Calculated properties

Compound  Symmetry  System  measured  Method  Remark  Result
aluminium nitride  -  neutral vacancy on the N sublattice (V_{N}), periodic cell with 36 atoms  -  PBE+D3(BJ)  -  net spin magnetisation per cell 0.999 μ_B; largest atomic spin magnetic moment 0.038 μ_B
cubic Ti2MoAl(110)  #225  4.4-Å-thick slab  -  EAM (force field)  -  specific surface energy 1.36 J m-2
hexagonal niobium(IV) sulfide  #194  2D slab, 1-layer-thick film  -  LDA (VWN)  -  DOS within ~0.2 eV of EF 0.856 states/eV per atom
GeSi11  Pmm2  Mg substituting for Si (site 2 of 7), 1 in 22  -  r2SCAN  -  a 3.815 angstrom; cell length b 11.83 angstrom; unit cell dimension c 5.514 angstrom; average distance from the impurity site to the 4 nearest atoms 2.766 angstrom; relative change in mean atomic volume 2.138 %
tetragonal CoPtSi4  #123  -  -  LDA  doubtful: it includes the strain energy of another functional's geometry  ΔEf -0.57 eV/atom
rutile (titanium(IV) oxide)  -  (100) face, 11.5-Å-thick slab  bulk TiO2 (rutile, P42/mnm): smallest direct gap = 3.2 eV  HSE06  -  theoretical Eg^dir 3.585 eV
beta-copper monochloride(11-20)  -  7.6-Å-thick slab  -  PBE+D3(BJ)  -  E_vac − E_CBM 3.64 eV
monoclinic Si4GeSn3  #8  As at the Ge position (As_{Ge}), 1/4 substitution  -  PBE  -  a 8.398 angstrom; cell length b 8.452 angstrom; unit cell dimension c 5.944 angstrom; average distance from the impurity site to the 4 nearest atoms 2.575 angstrom; relative change in mean atomic volume 0.402 %
TiMoN2  P3m1  neutral Mo vacancy (site 1 of 2), 32-atom cell  -  PBE  -  DOS within ~0.4 eV of EF 0.462 states/eV per atom
PbSnO2  P4/nmm  sheet, 3 layers  -  PBE+D3(BJ)  doubtful  E_vac − E_CBM 2.51 eV
InTe  R3m  -  InTe (I4/mcm): band gap = 0.22 eV (polycrystal, optical absorption)  LDA  doubtful: the gap is so narrow that the bands may be crossed or inverted  theoretical Eg^dir 0.092 eV
tetragonal ReMoO6  #99  F at the O position (F_{O}) (next to 2 Re), 4.17% F-doped  -  PBEsol  -  DOS within ~0.4 eV of EF 0.203 states/eV per atom
orthorhombic NaSnP  #36  S at the P position (S_{P}), 1 in every 8, with +1% equibiaxial strain parallel to (10-10) in the ordered crystal's frame  -  SCAN  doubtful: it includes the strain energy of another functional's geometry  substitution energy E_sub -0.45 eV
orthorhombic Cd3SeS2(110)  #36  18.8-Å-thick slab  -  r2SCAN  -  E_vac − E_CBM 4.45 eV
hexagonal In2TeSe  #186  2D slab, 2 layers thick  -  r2SCAN+D3(BJ)  -  electron effective mass m* 0.17 m_0
LaAlTa2O8  C2  -  -  RPBE  -  theoretical widest DOS gap near the Fermi level EF 3.472 eV; theoretical E_LUMO − E_HOMO 3.472 eV
PtPdSi2  Pmn21  Zn substituting for Pt, 25% Zn  -  LAK  -  DOS within ~0.4 eV of EF 0.267 states/eV per atom
monoclinic ZnPTe3  #12  2D slab, 1-layer-thick film  -  PBE+D3(BJ)  -  E_vac − E_CBM 4.24 eV
wurtzite indium monoarsenide(10-10)  -  3.7-Å-thick slab  InAs (F-43m): electron affinity = 4.9 eV (300 K)  r2SCAN+rVV10  -  E_vac − E_CBM 3.59 eV
rhombohedral perovskite potassium metaniobate  -  W at the Nb position (W_{Nb}), 1/7 substitution  -  LDA  doubtful: it includes the strain energy of another functional's geometry  substitution energy E_sub 1.69 eV
triclinic Mg10ZnCdO12  #2  -  -  PBE  -  crystal density 4.235 g/cc; average nearest-neighbour interatomic distance 2.120 angstrom; a 6.092 angstrom; cell length b 6.095 angstrom; unit cell dimension c 8.066 angstrom; average nearest-neighbor distance around Zn (CN = 6) 2.193 angstrom
Bi2Te3  R-3m  -  volume = 33.87 Å³/atom (diffraction)  PBE+D3(BJ)  -  volume per atom 33.4 Å³/atom
L12 MgAg3(111)  -  9.4-Å-thick slab  -  r2SCAN+D4  -  WF 4.31 eV
rhombohedral Mg2CdZn3O6  #146  neutral vacancy on the Mg sublattice (V_{Mg}) (site 2 of 2), periodic cell with 24 atoms  -  PBEsol  -  net spin magnetisation per cell 1.997 μ_B; largest atomic spin magnetic moment 0.335 μ_B
tetragonal YNi2Si2  #139  -  -  PBEsol  -  theoretical bandgap energy 0.00 eV
trigonal Ga3Al3As3SbP2  #157  -  -  PBEsol  doubtful  ε(0) 13.1
rhombohedral Li2NbBiO6(11-20)  #148  10.5-Å-thick slab  -  PBE  -  specific surface energy 0.85 J m-2
CaCdF4  P4/mmm  -  -  HSE06@PBE  -  theoretical bandgap energy 6.10 eV
orthorhombic plumbous oxide  #31  2D slab, 1-layer-thick film  -  LDA  -  ionization energy 5.08 eV
C11b Cr2Al(100)  -  8.9-Å-thick slab  -  LDA  doubtful  DOS within ~0.2 eV of EF 1.009 states/eV per atom
hexagonal manganese monotelluride(11-20)  #194  6.1-Å-thick slab  -  LDA  -  specific surface energy 1.07 J m-2
Cs7KF8  Fm-3m  -  -  PET-MAD-S 1.6+D3(BJ) (machine-learned potential)  -  arithmetic mean of the Voigt and Reuss shear moduli 12.22 GPa; aggregate Young's modulus Y (VRH) 31.70 GPa; stiffness matrix element C11 54.88 GPa; stiffness matrix element C12 11.61 GPa; stiffness matrix element C44 8.18 GPa; maximum phonon frequency at Γ (simulation cell) 238.1 cm-1